Computed values

At the PET-OMat-S (machine-learned potential) level, orthorhombic Co2GePtSi (space group Amm2, no. 38) shows a volume of 14.2 Å³ per atom.
At the r2SCAN+SOC level, tetragonal Ag6CaPb2 (space group P4/mmm, no. 123) (remark: doubtful: the k-mesh, or the interpolation on it, may be too coarse) shows a near-Fermi-level density of states (DOS, window half-width ≈ 0.2 eV) of 0.362 states/eV per atom.
At the optB88-vdW level, COTe (space group R3m) (-1% uniaxial strain along [11-20]) shows a volume of 26.6 Å³ per atom.
According to vdW-DF2, orthorhombic Ba2LiSr2Zn (space group Amm2, no. 38) has a near-Fermi-level density of states (DOS, window half-width ≈ 0.2 eV) of 1.022 states/eV per atom.
According to AM05, Co3AgSn3 (space group Cm) (remark: doubtful: it includes the strain energy of another functional's geometry) has a ΔH_f of 0.16 eV atom⁻¹.
According to r²SCAN, monoclinic violet tungsten oxide (W18O49) (space group P2/m, no. 10) (+0.75% biaxial strain in the (001) plane) has a unit-cell parameter a of 14.16 Å, a lattice parameter b of 3.814 Å, a unit cell dimension c of 17.64 Å, a mass density of 7.631 g/cc, an avg. NN distance r_NN of 1.891 Å and a minimum first-shell distance around W of 1.779 Å. Experiment gives W18O49 (P2/m) a = 18.334, b = 3.786, c = 14.044 Å (diffraction structure determination, on the paper's own axes). Experiment gives unstrained W18O49 (monoclinic, P2/m) a density of 7.78 g/cm³ (X-ray density).
At the HSE level, Hg2Zn5S5Se2 (space group R3m) shows a computed E_gap of 1.71 eV.
According to r2SCAN+rVV10, cubic Ba2CrNbO6 (space group Fm-3m, no. 225) (-0.8% uniaxial strain along [111]) (remark: not the ground state) has a net magnetic moment μ of 0.30 Bohr magnetons per atom.
According to r²SCAN, Pb3ZnSe2Te2 (space group Pmm2) has a G_VRH of 17.84 GPa, a Young's modulus (Voigt–Reuss–Hill average) of 45.36 GPa, a ν (Hill average) of 0.271, a v_L (polycrystal) of 2.786 km s⁻¹ and a polycrystalline transverse sound velocity of 1.560 km s⁻¹.
At the r²SCAN level, orthorhombic Ge2IrY (space group Cmcm, no. 63) (at 6 GPa) shows a unit-cell parameter a of 4.066 Å, a lattice parameter b of 16.80 Å, a unit cell dimension c of 4.333 Å, a mass density of 9.569 g/cc, an avg. NN distance r_NN of 2.559 Å and a minimum first-shell distance around Y of 3.088 Å.
At the LAK level, trigonal CoPt (space group P-3m1, no. 164) (+1% biaxial strain in the (0001) plane, other dimensions held) shows a near-Fermi-level density of states (DOS, window half-width ≈ 0.2 eV) of 0.699 states/eV per atom, an average v_F of 4.645 10⁵ m/s, a spin polarization near the Fermi level of -48.94 %, a maximum atom-resolved spin moment of 2.162 μB, a strain-induced change in total energy of 4.134 meV atom⁻¹ and a mean biaxial stress (tension positive) of 4.412 GPa. Measurements on unstrained CoPt (CuAuI type, P4/mmm) find an ordered moment of 1.6 μB (for Co, atomically ordered).
According to r²SCAN, monoclinic BiBrCa4Te2 (space group P2, no. 3) has a volume of 32.4 Å³ per atom.
At the GGA-PBEsol level, orthorhombic C2CoPu (space group Amm2, no. 38) (+2.25% biaxial strain in the (001) plane) shows a volume of 12.0 Å³ per atom.
At the r2SCAN+D3(BJ) level, rhombohedral yttrium oxychloride shows a compression modulus of 42 GPa.
At the LDA level, hexagonal PdSiZr (space group P-62m, no. 189) shows a near-Fermi-level density of states (DOS, window half-width ≈ 0.2 eV) of 0.446 states/eV per atom.
According to GGA-PBEsol, hexagonal Al3Nb2Ni (space group P63/mmc, no. 194) (+1.2% biaxial strain in the (10-10) plane) has a volume of 14.8 Å³ per atom.